rVV10 run on orthorhombic lead dibromide finished: volume = 31.4 Å^3/atom; vs experiment: volume 30.32 Å³/atom (diffraction)
BEEF-vdW run on rock-salt europium(II) oxide finished: lattice parameter a = 5.132 Å; vs experiment: a = 5.16 Å (B1 (NaCl))
DFT (PBEsol) run on D03-ordered triiron aluminide finished: spin moment per Fe atom = 2.33 μB; vs experiment: ordered moment 2.14 μB (ordered bcc, for Fe, Fe site with eight Fe neighbours)
r2SCAN+D3 run on tausonite (strontium titanium oxide) (remark: without LO-TO splitting) finished: ω_max(Γ) = 545 cm^-1; vs experiment: highest zone-centre phonon 544 cm⁻¹ (cubic perovskite, single crystal, 300 K, infrared ellipsometry)
vdW-DF-cx run on WOCl₄ (tungsten(VI) oxytetrachloride) [I4, No. 79] (remark: without LO-TO splitting) finished: ω_max(Γ) = 777 cm^-1
revPBE run on Cs2TeI6 [Fm-3m] finished: calculated Eg (direct) = 1.92 eV
PBE+D3 run on corundum-type Mg4Ta2O9 [P-3c1] finished: lattice parameter a = 5.170 Å, lattice constant c = 14.049 Å; vs experiment: a = 5.163, c = 14.035 Å (single crystal, single-crystal X-ray diffraction)
optB88-vdW run on LiCrGe2O6 [P21/c] finished: shear modulus (isotropic average) = 57.5 GPa, tensile modulus (isotropic) = 146 GPa, Poisson's ratio (polycrystalline average) = 0.270, elastic modulus C11 = 191 GPa, elastic modulus C12 = 83.1 GPa, elastic modulus C13 = 70.2 GPa
HSE06 hybrid DFT run on Cs₂HgSe₂ [Pbam, No. 55] finished: volume = 42.9 Å^3/atom; vs experiment: volume 39.83 Å³/atom (100 K, diffraction)
BLYP run on NaV₂O₄ [C2/c, No. 15] finished: spin moment per V atom = 1.16 μB
RPBE run on GaNb₄S₈ [F-43m, No. 216] finished: net magnetization = 0.00 μ_B/atom
rVV10 run on Bi₂MnTe₄ (manganese bismuth telluride) [R-3m, No. 166] finished: spin moment per Mn atom = 4.23 μB; vs experiment: ordered moment 4.04 μB (for Mn, 10 K, neutron powder diffraction)